Within HSE06+D3, SnCl$_{3}$Br in Pmn2$_{1}$, no. 31 (at 4.5 GPa) is found to have a theoretical smallest valence-to-conduction band gap at the same k-point of 3.962 eV.
SrCaSTe in R3m, no. 160 was studied in r²SCAN, where its ε$_{s}$ equals 11.4.
GaCoGe in F-43m, no. 216 was studied in r²SCAN (remark: without LO-TO splitting), where its highest-frequency Γ mode without LO–TO splitting equals 225 cm⁻¹.
When SnO2 (P42/mnm) is measured, the band gap is 3.6 eV (n-type). anatase-type SnO2 in I41/amd was studied in r2SCAN50, where its theoretical smallest valence-to-conduction band gap at the same k-point equals 7.560 eV.
CrMo$_{2}$VO$_{6}$ in R3, no. 146 (at 4 GPa) was studied in HSE12s, where its DOS near E$_{F}$ (about ±0.2 eV) equals 0.324 states/eV per atom.
Al$_{4}$CoAs$_{4}$Se in R3m, no. 160 was studied in HSE, where its D$_{calc}$ equals 3.954 g/cm^3, its nearest-neighbor distance averaged over all atoms equals 2.444 angstrom, its unit-cell parameter a equals 4.023 angstrom, its c lattice constant equals 49.04 angstrom and its mean Co-site bond distance (CN = 4) equals 2.464 angstrom.
Al$_{2}$InP$_{2}$As in I-4m2, no. 119 (uniaxial strain ∥ [110]: -1.2%) was studied in GGA-PBEsol, where its theoretical band gap E$_{g}$ equals 1.30 eV.
Within GGA-PBEsol, ZrTi$_{2}$HfO$_{8}$ in Imm2, no. 44 is found to have an average volume per atom of 11.4 Å^3/atom.
When unstrained GeBi2Te4 (R-3m) is measured, the band gap is 0.18 eV. Within HSE, GeBi$_{2}$Te$_{4}$ in R-3m, no. 166 (under uniaxial strain of +1.5% in the [1-100] direction, other dimensions fixed) is found to have a theoretical smallest valence-to-conduction band gap at the same k-point of 1.034 eV.
PdPt$_{4}$La in F-43m, no. 216 was studied in TM, where its formation energy per atom equals -0.62 eV/atom.
La$_{2}$MgO$_{4}$ in Imma, no. 74 was studied in PET-OMAD-S (machine-learned potential) (remark: without LO-TO splitting), where its highest-frequency Γ mode without LO–TO splitting equals 518 cm⁻¹.
AgPdSc in Cmcm, no. 63 (shear strain of +1.5% between the [010] and [100] directions) was studied in HSE12s, where its DOS near E$_{F}$ (about ±0.2 eV) equals 0.359 states/eV per atom, its total energy per atom referenced to zero strain equals 0.633 meV/atom and its shear component of the stress tensor equals 0.787 GPa.
Experiment gives unstrained SnS (Pnma) a thermal conductivity of 1.918 W/(m K) (polycrystal, 99% dense, 323 K, total conductivity from thermal diffusivity). Within PET-OMAD-S (machine-learned potential), orthorhombic SnS in Pnma, no. 62 (-2% equibiaxial strain in (100)) (remark: doubtful: it relaxed to a cell whose proportions differ from the given one's by over 8%) is found to have a mean phonon thermal conductivity κ$_{ph}$ at a temperature of 300 K of 2.041 W/(m·K) and an isotropic average of the lattice thermal conductivity tensor at room temperature in the absence of isotopic disorder of 2.059 W/(m·K).
Within GW (G0W0 from HSE06), InK$_{2}$H$_{5}$ in P4/mmm, no. 123 is found to have a theoretical band gap E$_{g}$ of 3.55 eV.
Within r2SCAN+D3(BJ), I2Br in C2 (+3% uniaxial strain along [010]) is found to have a theoretical band gap E$_{g}$ of 1.36 eV.
AlGaBa$_{2}$ in R3m, no. 160 was studied in GGA-PBEsol, where its compression modulus equals 19 GPa.